DFT-PBE gives ordered Hf₀.₅Ti₀.₅O₂ (I4̄m2) a volume of 12.9 Å^3/atom.
RPBE gives face-centered cubic palladium a D(E) averaged from about 0.2 eV below to about 0.2 eV above EF of 2.227 states/eV per atom and a ⟨vF⟩ of 2.746 10⁵ m/s.
SevenNet-0 (machine-learned potential) gives ordered Cd₀.₅Zn₀.₅S (P3m1) (ordering with P3m1 symmetry, 38% of pairs unlike) a volume of 23.1 Å^3/atom.
DFT-PBEsol predicts that ordered Zr₀.₅Ti₀.₅O₂ (Cmmm) (remark: without LO-TO splitting) has a highest optical phonon frequency at Γ of 784 cm-1. In the lab, Zr0.5Ti0.5O2 (zirconium titanate, Zr/Ti disordered, Pbcn) shows a highest zone-centre phonon of 790 cm⁻¹ (powder, Raman spectroscopy).
Tersoff (force field) gives SiO2 (Fd-3m) (-0.5% biaxial strain in the (111) plane) an energy difference ΔE with respect to the unstrained lattice of 0.501 meV/atom and a mean in-plane stress σ∥ (positive = tensile) of -0.878 GPa.
MACE-MPA-0 (machine-learned potential) gives lead zirconate (Pnma) a volume of 14.6 Å^3/atom. In the lab, PbZrO3 (Pbam) shows a volume of 14.27 Å³/atom (100 K, diffraction).
DFT-PBEsol predicts that Zr2TiSiO8 (I-4m2) has a density ρ of 4.628 g cm⁻³, an average nearest-neighbor distance of 1.783 Å, a length of lattice vector a of 6.706 Å, a c of 6.165 Å and an average nearest-neighbor distance at the 8-coordinate Zr site of 2.213 Å.
HSE06@PBE gives silicon-I a theoretical minimum vertical band gap of 3.279 eV. In the lab, it shows a smallest direct gap of 3.34 eV (at zone centre).
DFT-PBE gives ZrSiC₂ (P3m1) (+2% (0001) biaxial strain, out-of-plane dimension fixed) an energy difference ΔE with respect to the unstrained lattice of 11.28 meV/atom and a mean in-plane stress σ∥ (positive = tensile) of 6.595 GPa.
DFT-PBEsol gives Zr2TaCo3 (Cm) a d_avg (Zr site to first-shell neighbours) of 2.865 Å.
DFT-PBEsol gives anti-NiAs-type niobium nitride a D(E) averaged from about 0.2 eV below to about 0.2 eV above EF of 0.199 states/eV per atom and a ⟨vF⟩ of 4.789 10⁵ m/s.
DFT (r2SCAN) predicts that IrNi₃Si₈ (P4/mmm) (remark: doubtful: it includes the strain energy of another functional's geometry) has a formation energy per atom of -0.40 eV per atom.
PBE+U gives ordered Rb₀.₅K₁.₅VO₃ (P6₃/mcm) a volume of 14.6 Å^3/atom.
PBEsol+D3 gives GaBAs₂ (R3m) (remark: without LO-TO splitting) a highest optical phonon frequency at Γ of 643 cm-1.
PBE+D3(BJ) predicts that MgZn2O3 (P63mc) has a volume of 12.2 Å^3/atom.
DFT-PBE predicts that TaW (Cmmm) has a volume of 17.0 Å^3/atom.
DFT (LDA) gives AsNbO₄ (P1̄) a harmonic mean of the directional hole effective masses of 1.988 m₀.
WC predicts that an isolated sheet of ZrSSe (isotropic in-plane strain of +3%) (remark: doubtful) has an E_vac − E_VBM of 5.96 eV.
PBE+U predicts that Na₄FeF₇ (F4̄3m) has a length of lattice vector a of 9.409 Å.
PBE+D3(BJ) predicts that Cd4S3Se (P3m1) has a volume of 25.7 Å^3/atom.
DFT-PBEsol predicts that ordered Sc₀.₅In₀.₂₅Al₀.₂₅N (I4̄m2) (+1.6% (100) biaxial strain, out-of-plane dimension fixed) has a theoretical electronic band gap of 1.39 eV.
DFT-PBEsol predicts that β-silicon nitride (P6₃/m) (relaxed from P63) has a structural energy difference relative to the P31c form of -0.57 meV/atom.
DFT-PBEsol gives Sc₂Nb₂AuCu (Cm) (-0.75% (001) biaxial strain) a length of lattice vector a of 11.05 Å, a lattice parameter b of 2.986 Å, a c of 6.582 Å, a density ρ of 8.418 g cm⁻³, an average nearest-neighbor distance of 2.707 Å and a shortest center-to-vertex distance in the Au coordination polyhedron of 2.787 Å.
PBE+D3(BJ) gives an isolated sheet of Bi₂Te₂Se (isotropic in-plane strain of +2%) a conduction-band effective mass of 0.09 m₀.
SevenNet-l3i5 (machine-learned potential) gives ordered GaAs₀.₅Sb₀.₅ (P3m1) a volume of 26.7 Å^3/atom.
DFT-PBEsol predicts that NaInHf₂Se₆ (Amm2) (external pressure of 4 GPa) has a density ρ of 6.748 g cm⁻³, an average nearest-neighbor distance of 2.602 Å and an average nearest-neighbor distance at the 5-coordinate Na site of 2.951 Å.
RPBE gives Ti₂HfCN₂ (I4/mmm) a D(E) averaged from about 0.2 eV below to about 0.2 eV above EF of 0.370 states/eV per atom.
hybrid DFT (HSE06) gives silicon carbide (P3m1) a theoretical electronic band gap of 2.66 eV. Experiment gives SiC (α (mainly 6H), P63mc) a band gap of 2.86 eV (298 K).
DFT-PBE predicts that Ba2CaIrO6 (Fm-3m) (+0.8% uniaxial strain along [001]) (remark: not the ground state; doubtful) has a D(E) averaged from about 0.2 eV below to about 0.2 eV above EF of 0.177 states/eV per atom, a spin polarization near the Fermi level of 26.28 %, a largest local spin magnetic moment μ_spin of 1.130 Bohr magnetons and an energy difference ΔE with respect to the unstrained lattice of 0.487 meV/atom.
DFT-PBEsol gives HfTaSi (Ima2) a D(E) averaged from about 0.2 eV below to about 0.2 eV above EF of 0.529 states/eV per atom.
PET-OMat-S (machine-learned potential) gives monoclinic LaTaO4 (P21/c) (-1.5% uniaxial strain along [100]) a volume of 13.8 Å^3/atom. Measurements on unstrained LaTaO4 (P21/c) find a volume of 13.63 Å³/atom (diffraction).
DFT-PBE gives Pb₃Zr₂S₇ (I4/mmm) a theoretical minimum vertical band gap of 1.026 eV.